Q: What does DFT (PBEsol) give for CaMg3Ta2N6 (P1) (remark: without LO-TO splitting)?
A: The highest-frequency Γ mode without LO–TO splitting is 866 1/cm.

Q: What does DFT (PBEsol) give for NiCuZnAl (No. 216) (remark: without LO-TO splitting)?
A: The highest-frequency Γ mode without LO–TO splitting is 299 1/cm.

Q: What does MACE-MPA-0 (machine-learned potential) give for Ca₂Au₃Si (No. 166) (remark: without LO-TO splitting)?
A: The highest-frequency Γ mode without LO–TO splitting is 198 1/cm.

Q: What does DFT (PBEsol) give for Cs₂Cd₂SSe₂ (No. 12) (on the lattice of Rb2Cd2SSe2) (remark: without LO-TO splitting)?
A: The highest-frequency Γ mode without LO–TO splitting is 344 1/cm.

Q: What does HSE12s give for MgYIr2Ga2 (P-3m1) (remark: without LO-TO splitting)?
A: The highest-frequency Γ mode without LO–TO splitting is 316 1/cm.

Q: What does PET-OMat-S (machine-learned potential) give for ordered Cd₀.₆Hg₀.₄Se (No. 119) (remark: without LO-TO splitting)?
A: The highest-frequency Γ mode without LO–TO splitting is 178 1/cm.

Q: What does DFT (PBEsol) give for ordered In₀.₅Ga₀.₅ (No. 63) (remark: without LO-TO splitting)?
A: The highest-frequency Γ mode without LO–TO splitting is 141 1/cm.

Task: estimate the HISS+SOC result for NbCd₂ (No. 191) (remark: without LO-TO splitting).
Answer: highest-frequency Γ mode without LO–TO splitting 195 1/cm

Q: What does r2SCAN meta-GGA give for RbAuC₂ (No. 123) (-3% uniaxial strain along [001]) (remark: without LO-TO splitting)?
A: The highest-frequency Γ mode without LO–TO splitting is 2138 1/cm.
When unstrained RbAuC2 (P4/mmm) is measured, the highest zone-centre phonon is 1991 cm⁻¹ (powder, Raman).

Task: estimate the HISS result for CaGa₂Se₂Te₂ (No. 66) (remark: without LO-TO splitting).
Answer: highest-frequency Γ mode without LO–TO splitting 282 1/cm

Q: What does DFT (PBEsol) give for Ag₂ZnGeTe₄ (No. 121) (remark: without LO-TO splitting)?
A: The highest-frequency Γ mode without LO–TO splitting is 217 1/cm.

Q: What does WC give for InSnSb (No. 186) (remark: without LO-TO splitting)?
A: The highest-frequency Γ mode without LO–TO splitting is 131 1/cm.

Q: What does DFT (PBEsol) give for M'-GdTaO₄ (+3% shear strain between [010] and [100]) (remark: without LO-TO splitting)?
A: The highest-frequency Γ mode without LO–TO splitting is 793 1/cm.

Q: What does BEEF-vdW give for ZrNb₃S₈ (No. 164) (remark: without LO-TO splitting)?
A: The highest-frequency Γ mode without LO–TO splitting is 371 1/cm.

Task: estimate the r2SCAN meta-GGA result for CdIn₂SiO₆ (No. 146) (remark: without LO-TO splitting).
Answer: highest-frequency Γ mode without LO–TO splitting 703 1/cm

Q: What does EAM (force field) give for Ni2CuAl (Fm-3m) (remark: without LO-TO splitting)?
A: The highest-frequency Γ mode without LO–TO splitting is 292 1/cm.

Task: estimate the DFT (PBEsol) result for Ir₂PdGa₃ (No. 123) (remark: without LO-TO splitting).
Answer: highest-frequency Γ mode without LO–TO splitting 246 1/cm

Q: What does r2SCAN meta-GGA give for CaCd₂ZnSe₄ (No. 160) (remark: without LO-TO splitting)?
A: The highest-frequency Γ mode without LO–TO splitting is 257 1/cm.

Task: estimate the vdW-DF3-opt2 result for Cs₃ClBr₂ (No. 164) (remark: without LO-TO splitting).
Answer: highest-frequency Γ mode without LO–TO splitting 128 1/cm

Q: What does DFT-LDA give for KBaSb (No. 194) (remark: without LO-TO splitting)?
A: The highest-frequency Γ mode without LO–TO splitting is 184 1/cm.

Q: What does PET-MAD-S 1.6 (machine-learned potential) give for Mg₄InNbO₈ (No. 216) (remark: without LO-TO splitting)?
A: The highest-frequency Γ mode without LO–TO splitting is 792 1/cm.

Task: estimate the DFT (PBEsol) result for RbMgH₂F (No. 123) (+1.5% uniaxial strain along [110]) (remark: without LO-TO splitting).
Answer: highest-frequency Γ mode without LO–TO splitting 1068 1/cm

Q: What does DFT (PBEsol) give for La₂AgIn₃ (No. 156) (at 1.5 GPa) (remark: without LO-TO splitting)?
A: The highest-frequency Γ mode without LO–TO splitting is 163 1/cm.

Task: estimate the DFT (PBEsol) result for CaZnAl₄ (No. 216) (remark: without LO-TO splitting).
Answer: highest-frequency Γ mode without LO–TO splitting 405 1/cm